First-principles data

smithsonite (ZnCO3) in R-3c, no. 167, pressurized to 1.5 GPa
functional: PET-MAD-S 1.6 (machine-learned potential)
average lattice thermal conductivity at 300 K: 5.580 W/mK
κL perpendicular to c at 300 K: 5.371 W/mK
c-axis lattice thermal conductivity at 300 K: 5.997 W/mK
lattice thermal conductivity (κxx + κyy + κzz)/3 at 300 K with one isotope per element: 5.669 W/mK
experiment: ZnCO3 (R-3c): thermal conductivity 3.31 W/(m K) (polycrystal, 99% dense, 308 K, measured on a machined disk), thermal conductivity 3.47 W/(m K) (polycrystal, 308 K, Birch-type apparatus on machined disks); ZnCO3 (R-3c) at ambient pressure: thermal conductivity 3.43 W/(m K) (polycrystal, 97% dense, 308 K, steady state)

Cu4CaP2 in R-3m, no. 166, +1% equibiaxial strain in (0001), other strain components zero
functional: GGA-PBEsol
theoretical band gap Eg: 0.00 eV

Sc2YGaN4 in R3m, on the lattice of Sc2InGaN4
functional: r²SCAN
static εr: 41.3

VMn2O4 in C2/m, no. 12, at the lattice parameters of Zn2VO4
functional: MACE-MPA-0 (machine-learned potential)
lowest ω_opt(Γ) (< 0 if imaginary): 79.51 1/cm

NbTaN in P-3m1, no. 164
functional: GGA-PBEsol
electrical resistivity at 300 K: 14.3 μΩ-cm

Hf2GeS4Se2 in Cm, on the lattice of Hf2ZrS4Se2
functional: r2SCAN+D3(BJ)
remark: without LO-TO splitting
highest phonon wavenumber at q = 0 (without LO–TO splitting): 357 1/cm

Ni5V in Cmmm, no. 65
functional: PBEsol+DMFT
highest long-lived on-site d-electron moment in the paramagnetic (PM) phase: 0.202 Bohr magnetons
largest instantaneous d-shell magnetic moment: 1.887 Bohr magnetons
ratio of the quasiparticle effective mass to the band mass: 1.524

Zr2Pt2PbSi in R3m
functional: r²SCAN
heat of formation: -1.00 eV atom⁻¹

InCu2BSe4 in I-4, no. 82
functional: PET-OMAD-S (machine-learned potential)
elastic stiffness c44: 39.37 GPa
Poisson's ratio (Voigt–Reuss–Hill average): 0.322
longitudinal sound speed in the polycrystalline material: 4.409 km s⁻¹
speed of sound (shear waves, polycrystal): 2.260 km s⁻¹
Debye temperature derived from elastic moduli: 276.9 K

Pd2Au2Zn in I4/mmm
functional: GGA-PBEsol
cell volume per atom: 15.2 Å3/atom

BaSiTe3 in P-1, no. 2
functional: r²SCAN
lowest ω_opt(Γ) (< 0 if imaginary): 36.15 1/cm
average electronic part of the relative permittivity: 7.016
long-wavelength index of refraction (isotropic average): 2.649

SnCdAs2 in P-4m2, no. 115
functional: GGA-PBEsol
elastic stiffness c44: 30.70 GPa
Poisson's ratio (Voigt–Reuss–Hill average): 0.320
longitudinal sound speed in the polycrystalline material: 3.881 km s⁻¹
speed of sound (shear waves, polycrystal): 1.999 km s⁻¹
Debye temperature derived from elastic moduli: 219.3 K
experiment: SnCdAs2 (I-42d): transverse speed of sound 2.06 km/s, Debye temperature 223 K (from elastic constants)

Cd5Se4Te in R3m, no. 160
functional: PET-OMat-S (machine-learned potential)
heat of formation: -0.58 eV atom⁻¹

SiC in Imm2, -1.6% biaxial strain in the (100) plane
functional: PET-OMat-S (machine-learned potential)
average lattice thermal conductivity at 300 K: 244.9 W/mK
lattice thermal conductivity (κxx + κyy + κzz)/3 at 300 K with one isotope per element: 265.4 W/mK
experiment: unstrained SiC (hexagonal (listed as wurtzite), P63mc): thermal conductivity 490 W/(m K)

Al2Pt5Sc in I4/mmm, no. 139
functional: PET-OMat-S (machine-learned potential)
elastic stiffness c44: 98.35 GPa
Poisson's ratio (Voigt–Reuss–Hill average): 0.308
longitudinal sound speed in the polycrystalline material: 4.529 km s⁻¹
speed of sound (shear waves, polycrystal): 2.386 km s⁻¹
Debye temperature derived from elastic moduli: 319.5 K

ZnLiRbSe2 in I-4m2, no. 119
functional: AFQMC
energy of cohesion: 3.079 eV atom⁻¹

InAgSe2 in R-3m, no. 166, uniaxial strain ∥ [1-100]: +0.75%
functional: HSEsol
remark: doubtful
theoretical minimum direct band gap: 0.635 eV
experiment: unstrained InAgSe2 (I-42d): band gap 1.23 eV (approximate value)

YCo2SiAs in I4mm
functional: r2SCAN+rVV10
heat of formation: -0.80 eV atom⁻¹

TlLi2AsI6 in R-3, no. 148, uniaxial strain ∥ [0001]: +1%
functional: r2SCAN+SOC
energy relative to the unstrained structure: 0.143 meV atom⁻¹
stress along the uniaxial loading direction (positive for tension): 0.121 GPa

Sr2AsCl in R-3m, no. 166
functional: HSE
theoretical band gap Eg: 2.05 eV

AuFe4Zr in F-43m, no. 216
functional: HISS
net spin moment: 1.76 μB/atom

HgF in I4/mmm, no. 139, pressurized to 4 GPa
functional: LDA+SOC
cell volume per atom: 15.8 Å3/atom
experiment: HgF (I4/mmm) at ambient pressure: volume 18.25 Å³/atom (diffraction)

NaLaTe2 in P-3m1
functional: AM05
direction-averaged hole mass mh (harmonic mean): 0.447 m₀

MgScRh4 in F-43m
functional: optB88-vdW
electronic DOS in a window of about ±0.2 eV centered on the Fermi energy: 0.767 states/eV per atom

Ru4ZrMg in F-43m, no. 216, +2% isotropic strain within the (001) plane
functional: PET-OMAD-S (machine-learned potential)
cell volume per atom: 15.9 Å3/atom

CsNaAu2F8 in Imm2
functional: r²SCAN
remark: doubtful: it relaxed to a cell whose proportions differ from the given one's by over 8%
heat of formation: -1.87 eV atom⁻¹

Sn2Mg2P3Sb in C2, no. 5
functional: SevenNet-0 (machine-learned potential)
VRH shear modulus G: 16.16 GPa
Young's modulus E in the Hill approximation: 43.64 GPa
frequency of the highest optical mode at Γ in the computed cell: 335.6 1/cm
Poisson's ratio (Voigt–Reuss–Hill average): 0.350
longitudinal sound speed in the polycrystalline material: 4.308 km s⁻¹
speed of sound (shear waves, polycrystal): 2.070 km s⁻¹

Bi2Ba2O2TeS2 in C2/m, no. 12
functional: DFT-LDA
theoretical band gap Eg: 1.37 eV

Ti2SiC in P4/mmm, -1% uniaxial strain along [100]
functional: TPSS
electronic DOS in a window of about ±0.2 eV centered on the Fermi energy: 0.196 states/eV per atom
mean Fermi velocity ⟨vF⟩: 3.589 10⁵ m/s

Ga4InN5 in R3m, no. 160
functional: GFN1-xTB (tight binding)
lowest ω_opt(Γ) (< 0 if imaginary): 52.92 1/cm

Ta3Mo5 in P4/mmm
functional: r²SCAN
electronic DOS in a window of about ±0.2 eV centered on the Fermi energy: 0.469 states/eV per atom

OsLiCl6 in P-1, no. 2
functional: GGA-PBEsol
remark: doubtful: the gap is so narrow that the bands may be inverted
direction-averaged hole mass mh (harmonic mean): 1.409 m₀